First-principles data

r²SCAN predicts that the (11-20) surface of rhombohedral La3P2 in R-3m (slab thickness = 6.2 Å) has a density of states within about 0.2 eV of the Fermi level of 0.965 states/eV per atom. r²SCAN predicts that substitutional Te on the S site (Te_S) in monoclinic Ag2Al2SSe3 in C2 (sublattice concentration 1/4) has a lattice constant a of 12.38 Å, a lattice constant b of 5.994 Å, a lattice constant c of 5.948 Å, a mean distance from the doped site to its 4 nearest neighbours of 2.665 Å and a change in volume per atom of 2.508 %. HISS predicts that substitutional Hf on the Sc site (Hf_Sc) in cubic CoInIrSc in F-43m (sublattice concentration 1/8) has a density of states within about 0.4 eV of the Fermi level of 0.420 states/eV per atom. r²SCAN predicts that orthorhombic Au2KPSe4 in I222 has a calculated widest gap near the Fermi level of 1.258 eV and a calculated gap between filled and empty levels of 1.258 eV. HSE predicts that the (100) surface of orthorhombic AuS4V2 in Imm2 (slab thickness = 4.7 Å) (remark: doubtful: it includes the strain energy of another functional's geometry) has a surface energy of 0.9 J/m². GGA-PBEsol gives monoclinic Co3Ni8 in C2/m (remark: without LO-TO splitting) a highest zone-center phonon of 291 cm⁻¹. vdW-DF-cx gives the (11-20) surface of rhombohedral NZr3 in R-3c (slab thickness = 14.0 Å) a work function of 2.5 eV. r²SCAN predicts that a neutral C vacancy in CSi7 in P-4m2 (32-atom cell) has a mean outward shift of the defect site's first shell of neighbours of 0.030 Å and a largest shift of a host atom of 0.335 Å. BLYP gives substitutional Ta on the Zr site (Ta_Zr) (7-fold site) in monoclinic CoSi3Zr3 in C2/m (sublattice concentration 1/18) a density of states within about 0.4 eV of the Fermi level of 0.559 states/eV per atom. GGA-PBEsol gives the (10-10) surface of PbSnSSe in R-3m (4.8 Å film) (remark: doubtful: a label or description may not fit the structure that was computed) an electron affinity of 4.2 eV. r²SCAN predicts that substitutional Pt on the Pd site (Pt_Pd) in cubic Pd12V in Im-3 (doped with 8.33% platinum) has a lattice constant a of 7.341 Å, a mean distance from the doped site to its 11 nearest neighbours of 2.736 Å and a change in volume per atom of 0.132 %. PBEsol+DMFT gives substitutional Ge on the Si site (Ge_Si) in tetragonal GdMnSi in P4/nmm (sublattice concentration 1/8) a largest lasting moment of a d shell in the paramagnet of 2.056 μB and a largest instantaneous moment of a d shell of 2.689 μB. r²SCAN+D3(BJ) gives a nanosheet of rhombohedral GeI2La2 in R-3m (1L nanosheet) an electron affinity of 4.4 eV. Experiment gives undoped GaSe (P63/mmc) a band gap of 2.0 eV. r²SCAN+D3(BJ) predicts that substitutional Te on the Se site (Te_Se) in 2H β-gallium selenide (sublattice concentration 1/16) has a calculated widest gap near the Fermi level of 1.415 eV and a calculated gap between filled and empty levels of 1.415 eV. GGA-PBEsol predicts that trigonal Al2Si2Yb in P-3m1 has a volume of 19 Å³ per atom. HSE predicts that the (10-10) surface of YbCuBi in P63mc (15.9 Å film) (remark: doubtful: it includes the strain energy of another functional's geometry) has a surface energy of 0.9 J/m². HSE predicts that a neutral Al antisite on the In site (Al_In) (next to 4 As) in monoclinic AlAs3In3Sb in Pm (periodic cell with 32 atoms) has a calculated widest gap near the Fermi level of 0.640 eV and a calculated gap between filled and empty levels of 0.640 eV. HSE gives monoclinic Cd3HgS4 in Pm a calculated widest gap near the Fermi level of 1.645 eV and a calculated gap between filled and empty levels of 1.645 eV. r²SCAN+SOC gives Ge substituting for C (site 1 of 2) in Si6C in R3m (1 in 8) a density of states within about 0.4 eV of the Fermi level of 0.063 states/eV per atom. TM predicts that monoclinic BiSe6Sn5 in C2/m has a density of states within about 0.4 eV of the Fermi level of 0.313 states/eV per atom. r²SCAN+rVV10 predicts that the (010) surface of HfNiGe in Pnma (9.6 Å film) has a density of states within about 0.2 eV of the Fermi level of 0.635 states/eV per atom. r²SCAN predicts that a neutral K vacancy in K2Ag2ZrTe4 in C2 (36-atom cell) (remark: doubtful: the result may have an error that comes from the set-up or the analysis) has a mean outward shift of the defect site's first shell of neighbours of -0.033 Å. r²SCAN predicts that a neutral Pt antisite on the Pd site (Pt_Pd) (site 3 of 7) in orthorhombic CuPd14Pt in Amm2 (48-atom supercell, elemental reference states) has a formation energy of -0.1 eV. r²SCAN+SOC predicts that the (001) surface of tetragonal Se4Ti5 in I4/m (slab thickness = 5.1 Å) (remark: doubtful: it includes the strain energy of another functional's geometry) has a surface energy of 1.2 J/m².